Computed values

r2SCAN predicts that SrCa(BH4)3F in C222_1 has a calculated band gap of 6.01 eV. r2SCAN gives CuV2O6 in P-1 a density of 3.93 g/cm³, an energy above competing phases of -10 meV/atom and a cohesive energy of 5.49 eV/atom. r2SCAN predicts that W2B in I4/mcm has a shear modulus of 168 GPa and a Young's modulus of 435 GPa. r2SCAN+rVV10 gives TlPb2Te4 in P-3m1 (without spin polarization) a density of 7.89 g/cm³, a cohesive energy of 2.98 eV/atom and a states at Fermi level of 0.029 per eV per atom. a Pourbaix diagram (r2SCAN, with tabulated energies of ions and oxides) predicts that NiTeSe in P21/c has a share of its atoms other than O and H that dissolve or leave as gas at pH 0 and 0 V of 67 %, a volume of the solids with oxygen that it turns into at pH 0 and 0 V, over its own of 0.0 and a driving force to decompose in water at pH 0 and 0 V of 0.17 eV per atom. r2SCAN+rVV10 gives RhSCl in P-3m1 an exfoliation energy of 20.7 meV/Å². r2SCAN+rVV10 predicts that RbScF4 in Cmc2_1 has a net moment of 0.00 μB/atom. PBE gives NaCr3O8 in C2/m a volume of 13.9 Å³/atom. r2SCAN predicts that Ba2TaN3 in Cmc21 has an energy of formation of -1.29 eV/atom. r2SCAN+rVV10 predicts that GeSiH2Cl6 in P3 has a calculated least direct gap of 5.28 eV. r2SCAN predicts that Pt2PbBi in P-6m2 has a calculated band gap of 0.00 eV. HSE06 gives KTl2GaF6 in Fm-3m a net moment of 0.00 μB/atom. r2SCAN+U gives vacancy-ordered double perovskite Cs2WCl6 a volume of 31.3 Å³/atom. As measured, it has a volume of 29.87 Å³/atom (293 K, diffraction). r2SCAN+U fit to orders, mean field predicts that KMn2GaO6 in Cmcm (transition: Curie) has a mean-field Curie temperature by the fit to orders of 122 K. r2SCAN gives SrGaOsO5 in C2/c an energy of formation of -2.03 eV/atom. r2SCAN+U+rVV10 gives Tl2FePdCl6 in I4/mmm a volume of 24.6 Å³/atom. r2SCAN+rVV10 gives ThSeS in P21/m a bulk modulus of 101 GPa. r2SCAN gives PbHgF4 in I4_1/amd a calculated band gap of 3.00 eV. r2SCAN gives NpO3 in Pnma an energy of formation of -2.96 eV/atom. r2SCAN gives MgZn3Te4 in P-43m an electronic permittivity by r2SCAN of 7.04. r2SCAN+rVV10 gives TlAlAs2O6 in P-3 a net moment of 0.00 μB/atom. r2SCAN gives matlockite-type BaClF in P4/nmm an energy of formation of -3.64 eV/atom. r2SCAN predicts that Ga9Pb2Bi9 in R3m has a density of 7.35 g/cm³, an energy above competing phases of 33 meV/atom, a cohesive energy of 2.58 eV/atom and a states at Fermi level of 0.10 per eV per atom. r2SCAN gives Ti2CO in R-3m a density of 5.14 g/cm³, a cohesive energy of 6.91 eV/atom and a states at Fermi level of 0.411 per eV per atom. r2SCAN+U predicts that Na2Ga2Al2O7 in P1 (without spin polarization) has a calculated least direct gap of 4.05 eV. r2SCAN+U gives Sr2CrO3 in Immm a density of 5.13 g/cm³. PBE gives La2GeHI in R3m a density of 5.85 g/cm³, an energy above competing phases of 38 meV/atom and a cohesive energy of 4.13 eV/atom. r2SCAN gives Cd2As3I in C2/c a net moment of 0.00 μB/atom. r2SCAN+rVV10 gives UOI4 in I4/m a density of 5.75 g/cm³, an energy above competing phases of 80 meV/atom and a cohesive energy of 3.75 eV/atom. r2SCAN gives Ni3Cd2S2 in R-3m a calculated band gap of 0.00 eV. GW (G0W0@r2SCAN) predicts that Li4BeN2 in R-3m (start: r²SCAN) has a calculated band gap of 3.66 eV. r2SCAN+U predicts that AlCrO2(OH)2 in Pm has an energy of formation of -2.23 eV/atom.